Computed values

Q: What does BEEF-vdW, with its ensemble's spread give for L12 Pd3Sn (Pm-3m)?
A: The E$_{f}$ is -0.49 eV/atom.

Q: What does r²SCAN+D4 give for geversite (platinum diantimonide)?
A: The E$_{f}$ is -0.54 eV/atom.
In the lab, it shows a formation enthalpy of -161 kJ/mol (at 298 K, by direct synthesis calorimetry).

Q: What does vdW-DF3-opt2 give for inverse spinel cobalt gallate (#74)?
A: The E$_{f}$ is -1.65 eV/atom.

Task: estimate the optB88-vdW result for cubic silicon hexaboride.
Answer: E$_{f}$ 0.43 eV/atom
When SiB6 (phase not stated) is measured, the formation enthalpy is -122 kJ/mol, or -0.181 eV/atom.

Task: estimate the vdW-DF-cx result for InYBa$_{2}$Te$_{5}$ (#36).
Answer: E$_{f}$ -1.34 eV/atom

Task: estimate the MS2 result for Fe$_{2}$BP$_{3}$O$_{12}$ (#176).
Answer: E$_{f}$ -2.05 eV/atom

Task: estimate the PBE0 result for Heusler SnZrNi$_{2}$.
Answer: E$_{f}$ -0.60 eV/atom

Q: What does r²SCAN+rVV10, corrected for spin-orbit coupling give for Li2MoO3(TeO3) (P21/c)?
A: The E$_{f}$ is -1.96 eV/atom.

Q: What does r²SCAN+D3 give for MnP-type PdGe (Pnma)?
A: The E$_{f}$ is -0.43 eV/atom.

Q: What does DFT (LDA) give for eitelite Na$_{2}$MgC$_{2}$O$_{6}$?
A: The E$_{f}$ is -2.16 eV/atom.

Q: What does LAK give for titanium(II) bromide (#164)?
A: The E$_{f}$ is -1.37 eV/atom.
As measured, TiBr2 (P-3m1) has a formation enthalpy of -95 kcal/mol (298 K).

Q: What does revPBE give for Cd$_{4}$P$_{2}$I$_{3}$ (#61)?
A: The E$_{f}$ is -0.35 eV/atom.

Task: estimate the rVV10 result for MnGeAs2 (I-42d).
Answer: E$_{f}$ 0.06 eV/atom

Q: What does PBE+D3 give for fluorapatite (pentacalcium fluoride triphosphate)?
A: The E$_{f}$ is -3.08 eV/atom.
When it is measured, the formation enthalpy is -1640.7 kcal/mol (fluoroapatite, 298 K, oxide melt calorimetry).

Task: estimate the optB86b-vdW result for V$_{2}$ZnBa$_{2}$O$_{8}$ (#14).
Answer: E$_{f}$ -2.77 eV/atom

Q: What does DFT-HSE06 give for InSb$_{2}$S$_{4}$Cl (#12)?
A: The E$_{f}$ is -0.52 eV/atom.